HfZrTiN$_3$ (P3m1), C on the N site (next to 3 Hf and 3 Zr), 1 in every 12 substituted / DFT-PBE / substitutional energy: 1.40 eV
TaNbO5 (P2/m), F substituting for O (next to 2 Nb), 1 in 20 / DFT-PBE / substitutional energy: 0.02 eV
alpha-MoB, (1 1 0) face, 6.6 Å thick / DFT-PBE / work function Φ: 4.66 eV
Sr$_2$CuO$_3$ (Immm), (0 0 1) face, 6.4 Å thick / DFT-PBE (remark: doubtful) / electronic density of states near the Fermi level (within about 0.2 eV): 0.117 states/eV per atom
beta-GaN / SevenNet-l3i5 (machine-learned potential) / bulk modulus B$_0$: 175 GPa; vs lab value: GaN (wurtzite, P63mc): bulk modulus = 210 GPa (Brillouin scattering)
Fe$_2$B (I4/mcm), (1 0 1) face, 8.0 Å thick / DFT-PBE / magnetic moment: 1.36 Bohr magnetons per atom
SnGeSe2 (Pmc21), sheet, 2 layers / rVV10 / average nearest-neighbor distance: 2.671 Å / distance between the outermost atomic planes: 8.590 Å / average interlayer spacing: 5.761 Å
TiWGe$_2$Si$_2$ (C2) / MACE-MPA-0 (machine-learned potential) / bulk modulus B$_0$: 175 GPa
Nb$_4$C$_3$Si (P6$_3$/mmc), Sb on the Si site, doped with 25% antimony / DFT-PBEsol / length of lattice vector a: 3.164 Å / c-axis lattice parameter: 23.10 Å / average nearest-neighbor distance at the 6-coordinate dopant site: 2.928 Å / ΔV$_{atom}$/V$_{atom}$: 1.780 %
orthorhombic CaCl$_2$ (Pnnm), (0 1 0) face, 16.2 Å thick / DFT-PBEsol / calculated band-gap energy: 5.21 eV; vs lab value: bulk CaCl2 (Pnnm): band gap = 10.5 eV (single crystal, XPS and quantum yield)
β-LiGaO$_2$, (1 0 0) face, 8.1 Å thick / MACE-MPA-0+D3(BJ) (machine-learned potential) / specific surface energy: 1.52 J m⁻²
hcp Cd (P6$_3$/mmc), substitutional Au dopant, 1 in every 36 substituted / DFT-PBEsol / substitutional energy: -0.38 eV
HfSeTe (P3m1), ultrathin sheet, 3 layers thick / optB88-vdW (remark: doubtful) / work function Φ: 4.96 eV
ordered ZnS$_{0.2}$Se$_{0.4}$Te$_{0.4}$ (Cm), neutral antisite Se on the Te sublattice (site 1 of 2), relative to the pure elements, supercell of 30 atoms / PET-OMat-S (machine-learned potential) / E$_f$: -0.61 eV
orthorhombic FeB$_4$, (0 1 0) face, 10.5 Å thick / DFT (LDA) / work function Φ: 6.01 eV
alpha-MgCl2 (R-3m) / GLLB-SC / m$_e$*: 0.41 m_0
ordered WSe$_{1.5}$S$_{0.5}$ (Cm), ultrathin sheet, thickness 1 layer / DFT (LDA) (remark: doubtful) / VBM depth below vacuum: 5.67 eV
Sr$_2$Pb$_2$Bi$_3$Cl$_3$ (Cm) / DFT-PBE / formation energy: -1.07 eV/atom
ordered GeSe$_{0.5}$Te$_{0.5}$ (Cm), neutral antisite Se on the Te sublattice (site 1 of 3), relative to the pure elements, supercell of 36 atoms / rSCAN (remark: doubtful: it includes the strain energy of another functional's geometry) / E$_f$: -0.32 eV
α-Sc, (10-10) face, 14.4 Å thick / DFT-PBEsol (remark: doubtful: it includes the strain energy of another functional's geometry) / specific surface energy: 1.29 J m⁻²
MnFe2Co (Imm2), (010) surface, 6.0 Å film / PET-OMat-S (machine-learned potential) / specific surface energy: 2.46 J m⁻²
BiSbS3 (Cm), sheet, 2 layers / MACE-MPA-0+D3(BJ) (machine-learned potential) / cleaving energy: 0.29 J m⁻²
ordered Ba$_{0.5}$Sr$_{0.5}$TiO$_3$ (R3m) / DFT-HSE06 / calculated widest DOS gap near the Fermi level E$_F$: 3.625 eV / calculated energy of the lowest unoccupied state relative to the highest occupied state: 3.625 eV; vs lab value: Ba0.5Sr0.5TiO3 (alloy, Pm-3m): band gap = 3.46 eV (film, optical absorption edge)
MgCd$_2$Se$_2$S (P2$_1$) / MACE-MPA-0 (machine-learned potential) / V/N: 27.8 A^3/atom
TiPtSi (Pnma), (0 1 0) face, 3.8 Å thick / MACE-MPA-0+D3(BJ) (machine-learned potential) / specific surface energy: 2.74 J m⁻²
PbB$_2$C$_2$ (I4/mcm) / DFT-PBEsol / highest phonon frequency at q = 0 for the cell used in the calculation: 1295 cm⁻¹
HfSSe, ultrathin sheet / DFT-PBEsol / VBM depth below vacuum: 5.84 eV
melonite (NiTe$_2$), (10-11) face, 11.1 Å thick / MS2 / work function Φ: 4.95 eV; vs lab value: NiTe2 (P-3m1): work function = 4.5 eV (single crystal, (0001) face, 300 K, low-energy cutoff in two-photon photoemission)
Sc2CN (P4/mmm) / DFT (LDA) / V/N: 11.5 A^3/atom
ordered In$_{0.5}$Ga$_{0.5}$As$_{0.5}$Sb$_{0.5}$ (R3m) / DFT (LDA) / V/N: 27.7 A^3/atom
FeSb$_2$ (Pnnm), (0 0 1) face, 7.8 Å thick / DFT-PBE (remark: doubtful) / work function Φ: 4.04 eV
ordered InAs$_{0.5}$P$_{0.25}$Sb$_{0.25}$ (P-42m) / DFT (LDA) / longitudinal wave speed c$_L$ in a polycrystal: 4.088 km/s / v$_t$ (polycrystal): 2.179 km/s / Θ$_D$ (elastic): 237.6 K